Ga<sub>5</sub>N<sub>3</sub>As<sub>2</sub> (space group C2) | r²SCAN | atomic volume: 15 Å^3/atom
Ca<sub>4</sub>PS<sub>2</sub>Cl (space group I4/mmm) | GGA-PBEsol | atomic volume: 23 Å^3/atom
Zn<sub>3</sub>CaGe<sub>2</sub> (space group C2/m) | r²SCAN+rVV10 | atomic volume: 18 Å^3/atom
ordered BaLaSb<sub>0.75</sub>As<sub>0.25</sub> (space group Amm2) | GGA-PBEsol (remark: doubtful: it relaxed to a cell whose proportions differ from the given one's by over 8%) | atomic volume: 35 Å^3/atom
A15 RhNb<sub>3</sub> | r²SCAN | atomic volume: 17 Å^3/atom [measured: volume = 16.73 Å³/atom (diffraction)]
Sn<sub>4</sub>Cu<sub>6</sub>Pd<sub>5</sub>Co (space group Fmmm) | r²SCAN | atomic volume: 15 Å^3/atom
Pb3ZnSSe3 (space group Amm2) | GAM (remark: doubtful: it relaxed to a cell whose proportions differ from the given one's by over 8%) | atomic volume: 32 Å^3/atom
Cu<sub>5</sub>Ti (space group F-43m) | EAM (force field) | atomic volume: 13 Å^3/atom
AlIn2N2P (space group Imm2) | vdW-DF-cx | atomic volume: 17 Å^3/atom
ordered Hg<sub>0.5</sub>Zn<sub>0.5</sub>Te (space group P3m1) | HSE | atomic volume: 32 Å^3/atom
AuCuIr<sub>6</sub>Y<sub>8</sub> (space group I4/mmm) | PET-OMat-S (machine-learned potential) | atomic volume: 21 Å^3/atom
Cu<sub>4</sub>LuY<sub>3</sub>C<sub>4</sub> (space group I-42m) | GGA-PBEsol | atomic volume: 15 Å^3/atom
Bi2SbAs5Te6 (space group Pm) | GGA-PBEsol | atomic volume: 28 Å^3/atom
Fe<sub>6</sub>MgGe<sub>4</sub> (space group R-3m) | SevenNet-l3i5 (machine-learned potential) | atomic volume: 13 Å^3/atom
MoMgN<sub>2</sub> (space group P6<sub>3</sub>/mmc) | SevenNet-0 (machine-learned potential) | atomic volume: 10 Å^3/atom [measured: volume = 9.68 Å³/atom (298 K, diffraction)]
AgAuMn (space group I4mm) | SevenNet-l3i5 (machine-learned potential) | atomic volume: 17 Å^3/atom
CsIBr (space group Cm) | GGA-PBEsol | atomic volume: 50 Å^3/atom
Pt<sub>6</sub>MnMg<sub>5</sub> (space group Immm) | r²SCAN | atomic volume: 15 Å^3/atom
Pr2Pt2In (space group P4/mbm) | PET-OMat-S (machine-learned potential) | atomic volume: 25 Å^3/atom
Ga2AlInP3As (space group Cm) | r²SCAN | atomic volume: 22 Å^3/atom
Ir<sub>6</sub>MnTi<sub>5</sub> (space group P2/m) | r²SCAN (remark: not the ground state) | atomic volume: 15 Å^3/atom
Mo<sub>4</sub>W<sub>2</sub>TaTi<sub>2</sub> (space group C2/m) | r²SCAN+SOC | atomic volume: 16 Å^3/atom
AuNiTaTi (space group P4mm) | r²SCAN+rVV10 | atomic volume: 15 Å^3/atom
PdNi<sub>5</sub>Co<sub>8</sub>Fe<sub>2</sub> (space group Cm) | PET-OMat-S (machine-learned potential) | atomic volume: 11 Å^3/atom
Cu<sub>2</sub>Ni<sub>3</sub>Co<sub>2</sub> (space group Cm) | EAM (force field) | atomic volume: 11 Å^3/atom
Rb2Ga2Se3S (space group P1) | r²SCAN-L | atomic volume: 31 Å^3/atom
CuV<sub>9</sub> (space group Cmmm) | r²SCAN+rVV10 | atomic volume: 13 Å^3/atom
Y3Sc2InN6 (space group Cmmm) | SevenNet-0 (machine-learned potential) | atomic volume: 14 Å^3/atom
MoO<sub>3</sub> (space group P4/nmm) | PET-OMAD-S (machine-learned potential) | atomic volume: 14 Å^3/atom [measured: MoO3 (Pnma): volume = 12.68 Å³/atom (diffraction)]
TaO2 (space group P21/c) | HSE | atomic volume: 12 Å^3/atom [measured: TaO2 (I41/a): volume = 11.31 Å³/atom (diffraction)]
Zr<sub>4</sub>Hf<sub>2</sub>S<sub>3</sub> (space group P-1) | r²SCAN | atomic volume: 20 Å^3/atom
IrLaGeN (space group P4/nmm) | r²SCAN+SOC | atomic volume: 17 Å^3/atom